Q: What does DFT (r2SCAN) give for BiBa₂TlTe₄ (space group Cmmm)?
A: The volume per atom is 41 Å³ per atom.

Task: estimate the DFT (PBE) result for AlZn₂La (space group Cmcm).
Answer: volume per atom 22 Å³ per atom

Task: estimate the r2SCAN+rVV10 result for Mn₂SiON₂ (space group Cmc2₁).
Answer: volume per atom 11 Å³ per atom

Task: estimate the DFT (r2SCAN) result for CrHfP (space group Pnma).
Answer: volume per atom 15 Å³ per atom

Q: What does r2SCAN+D4 give for GeP (space group I4mm)?
A: The volume per atom is 18 Å³ per atom.
As measured, GeP (C2/m) has a volume of 20.75 Å³/atom (90 K, diffraction).

Task: estimate the DFT (r2SCAN) result for Mn₃GdB₂ (space group P6/mmm).
Answer: volume per atom 12 Å³ per atom

Q: What does hybrid DFT (HSE06) give for Cs4I3Br (space group Pmm2)?
A: The volume per atom is 71 Å³ per atom.

Q: What does DFT (PBE) give for NiSiSe (space group Pca2₁)?
A: The volume per atom is 16 Å³ per atom.

Q: What does r2SCAN+D4 give for ZrI₃ (space group R32)?
A: The volume per atom is 38 Å³ per atom.
In the lab, ZrI3 (P63/mcm) shows a volume of 37.78 Å³/atom (diffraction).

Task: estimate the r2SCAN+rVV10 result for VO₅P (space group C2).
Answer: volume per atom 11 Å³ per atom
In the lab, VO5P (Pnma) shows a volume of 11.87 Å³/atom (diffraction).

Q: What does DFT (r2SCAN) give for Al₂LuLaO₆ (space group R3)?
A: The volume per atom is 11 Å³ per atom.

Task: estimate the optB86b-vdW result for CdBi₄Se₇ (space group P3̄m1).
Answer: volume per atom 28 Å³ per atom